- Pd3Fe (Pm-3m), on the lattice of Co3Fe: PBEsol elastic constant C12 606.7 GPa, elastic constant C44 299.5 GPa, largest spin moment on one atom 2.743 μB, Poisson's ratio (Hill average) 0.368, longitudinal speed of sound in a polycrystal 7.976 km/s, transverse speed of sound in a polycrystal 3.641 km/s; vs experimental value: unstrained Pd3Fe (ordered AuCu3 type, Pm-3m): ordered moment 2.73 μB (for Fe)
- AlBN$_2$ (Pm), +2.4% (001) biaxial strain: HSE06@PBE theoretical smallest direct gap 4.452 eV
- Co4AgCu3 (I4/mmm): optB86b-vdW magnetic moment 0.85 μB per atom
- MnBi$_2$Te$_4$ (R$\bar{3}$m), [11$\bar{2}$0] axis strained uniaxially by +1.5%: PBE+D3(BJ) (remark: not the ground state) volume 30.7 Å³ per atom; vs experimental value: unstrained MnBi2Te4 (R-3m): volume 31.69 Å³/atom (diffraction)
- Hf$_3$N$_2$O$_3$ (Cmcm), -2.25% uniaxial deformation along [100], cell otherwise fixed: PET-MAD-S 1.6 (machine-learned potential) energy relative to the unstrained cell 7.601 meV/atom, uniaxial stress, positive in tension -7.763 GPa
- Cu$_2$CoSnS$_4$ (copper cobalt tin sulfide) (Fmm2): SCAN (remark: doubtful: it includes the strain energy of another functional's geometry) formation energy -0.46 eV per atom
- NdVGe3 (P63/mmc): PBE lattice constant a 6.270 Å, lattice constant c 5.623 Å; vs experimental value: a = 6.215, c = 5.64 Å (polycrystal, powder X-ray diffraction)
- Ru3Ge (Pm-3m): PET-OMat-S (machine-learned potential) shear modulus (Hill average) 24.11 GPa, Young's modulus (Hill average) 69.91 GPa, elastic constant C11 252.1 GPa, elastic constant C12 221.2 GPa, elastic constant C44 32.52 GPa, Poisson's ratio (Hill average) 0.450
- NbMo$_3$S$_8$ (P$\bar{6}$m2): LDA (remark: doubtful: it includes the strain energy of another functional's geometry) formation energy -1.12 eV per atom
- LiVO$_2$ (R$\bar{3}$m): r2SCAN volume 8.3 Å³ per atom
- BaGaBO$_3$F$_2$ (P$\bar{6}$2c), using the BaAlBO$_3$F$_2$ cell parameters: SevenNet-0 (machine-learned potential) shear modulus (Hill average) 36.79 GPa, Young's modulus (Hill average) 95.19 GPa, elastic constant C11 153.8 GPa, elastic constant C12 78.10 GPa, elastic constant C13 41.85 GPa, elastic constant C33 95.63 GPa
- TaVS$_5$ (I4mm), P = 3 GPa: PBEsol volume 29.4 Å³ per atom
- SrMg$_2$PAs (P4mm): PBEsol hole mass (harmonic mean over directions) 0.577 m_e
- WMoS$_3$Se, 2D sheet: HSE03 (remark: doubtful) electron affinity 4.20 eV
- Mg3ZnO4 (R-3m), -3% biaxial strain in the (0001) plane, other dimensions held: PBE electron effective mass 0.36 electron masses
- fluorite magnesium fluoride (Fm$\bar{3}$m), [110] axis strained uniaxially by -1%: PBE density 3.344 g/cm³, mean distance to the nearest neighbour 2.144 Å, shortest distance from F to its first shell of neighbours 2.144 Å, longest distance from F to its first shell of neighbours 2.171 Å, mean transverse strain 0.465 %; vs experimental value: unstrained MgF2 (sellaite, P42/mnm): density 3.18 g/cm³
- HfTiCSi (Pmn2$_1$), +1.2% (001) biaxial strain: PBEsol lattice constant a 3.076 Å, lattice constant b 7.038 Å, lattice constant c 5.086 Å, density 8.036 g/cm³, mean distance to the nearest neighbour 2.237 Å, shortest distance from Ti to its first shell of neighbours 2.118 Å
- SnGe$_3$O$_8$ (P2), [001] axis strained uniaxially by -1%: rigid-ion Morse (force field) energy relative to the unstrained cell 1.127 meV/atom, uniaxial stress, positive in tension -3.660 GPa
- VCo2NiSi2 (Pmc21): PBE lattice constant a 3.588 Å, lattice constant b 6.770 Å, lattice constant c 5.833 Å, density 6.650 g/cm³, mean distance to the nearest neighbour 2.302 Å
- CaZn$_3$O$_4$ (Amm2), +2% (010) biaxial strain: r2SCAN volume 13.9 Å³ per atom
- hexagonal nickel antimonide: LAK (remark: doubtful: it includes the strain energy of another functional's geometry) formation energy -0.11 eV per atom; vs experimental value: formation enthalpy -66.2 kJ/mol (NiAs type, 298 K)
- Sn3C2Ge (P63mc), -2.25% biaxial strain in the (0001) plane, other dimensions held: PBEsol density of states within about 0.4 eV of the Fermi level 0.253 states/eV per atom, energy relative to the unstrained cell 14.22 meV/atom, mean in-plane stress, positive in tension -4.843 GPa
- MnZn (Pm$\bar{3}$m), +1% (110) biaxial strain: r2SCAN density of states within about 0.2 eV of the Fermi level 0.461 states/eV per atom, mean Fermi velocity 6.558 10⁵ m/s, spin polarisation near the Fermi level -40.63 %, largest spin moment on one atom 3.893 μB; vs experimental value: unstrained Mn0.50Zn0.50 (alloy, β1, CsCl type, Pm-3m): ordered moment 3.4 μB (for Mn, canted, total Mn moment, neutron diffraction)
- KPb$_2$PF$_2$ (P$\bar{6}$m2), P = 2 GPa: PBEsol lattice constant a 3.802 Å, lattice constant c 10.09 Å, density 6.864 g/cm³, mean distance to the nearest neighbour 2.750 Å, mean distance from the F site to its 6 nearest neighbours 2.749 Å